First-principles data

crystal  symmetry  case  functional  remark  result  experiment
Ga2AlB2N5  Cm, #8  -  GGA-PBEsol  -  mean electron mass 0.40 electron masses  -
C49 zirconium disilicide  -  -  r²SCAN  -  volume 17 Å³ per atom  volume 16.79 Å³/atom (diffraction)
AlB2-type YB2  P6/mmm  -  PET-OMAD-S (machine-learned potential)  -  volume 12 Å³ per atom  volume 11.98 Å³/atom (diffraction)
AuCuSb  F-43m, #216  -  MS-B86bl  -  energy of formation 0.0 eV per atom  -
TaIrRhZn  I-4m2, #119  -  DFT-LDA  -  energy of formation -0.6 eV per atom  -
sodium nickelate  P21/c, #14  -  HSE  -  volume 10 Å³ per atom  NaNiO2 (C2/m): volume 9.98 Å³/atom (diffraction)
Hf3Se2  I4/mmm  +1.5% uniaxial strain along [110], other dimensions held  r²SCAN+D3(BJ)  -  lowest optical phonon at the zone centre (negative if imaginary) 70.79 cm⁻¹  -
MgHfRuCu  F-43m, #216  -  BEEF-vdW  -  volume 16 Å³ per atom  -
ilmenite-type calcium tin oxide  -  uniaxial strain ε = -1% along [11-20]  r²SCAN+D3(BJ)-ATM  -  computed smallest direct gap 4.161 eV  -
Hg2SeTe  R3m  +4.5% biaxial strain in the (11-20) plane, other dimensions held  HISS  -  energy relative to the unstrained cell 41.00 meV/atom; mean in-plane stress, positive in tension 4.131 GPa  -
TaTi2Ru  P4/mmm, #123  -  PET-OMat-S (machine-learned potential)  -  lowest optical phonon at the zone centre (negative if imaginary) 126.7 cm⁻¹  -
PtAg3  Pm-3m, #221  uniaxial strain ε = +1% along [001]  MACE-MPA-0 (machine-learned potential)  -  energy relative to the unstrained cell 0.348 meV/atom; uniaxial stress, positive in tension 0.661 GPa  -
CsLi3Br4  Pm-3m, #221  -  DFT-LDA  doubtful: the cell and its end members may not have kept one structure  energy of mixing from LiBr and CsBr in the Fm-3m structure 321.8 meV/atom  -
SrCaNH  R3m, #160  -  HSE  -  lattice constant a 3.683 Å; lattice constant c 18.32 Å; density 3.304 g/cm³; mean distance to the nearest neighbour 2.538 Å  -
KAuC2  P4/mmm, #123  -  GGA-PBEsol  -  energy of formation 0.3 eV per atom  -
CsScSe2  P-3m1, #164  -  PET-OMAD-S (machine-learned potential)  -  bulk modulus 40 GPa  -
CuAl2AsS2  I-4m2, #119  -  PET-OMAD-S (machine-learned potential)  without LO-TO splitting  top optical phonon 438 cm⁻¹  -
Cd3Al2Te6  R3, #146  at the lattice parameters of Zn3Al2Te6  r²SCAN  -  static permittivity 10  -
Sr2RuN2  I4/mmm, #139  -  GGA-PBEsol  -  bulk modulus 73 GPa  -
NaAgSe  F-43m, #216  -  TASK  -  mean electron mass 0.16 electron masses  -
Sr2GaBiO6  C2/m, #12  -  GGA-PBEsol  -  elastic Debye temperature 369.8 K  -
Rb2HgSe  Fm-3m, #225  -  r²SCAN  -  energy of formation -0.9 eV per atom  -
Al2BP2As  P3m1, #156  biaxially strained by -1.5% in the (10-10) plane  evGW0@r²SCAN  -  computed smallest direct gap 2.251 eV  -
MnCo7  Fm-3m  -  HSE03  -  computed band gap 0.0 eV  -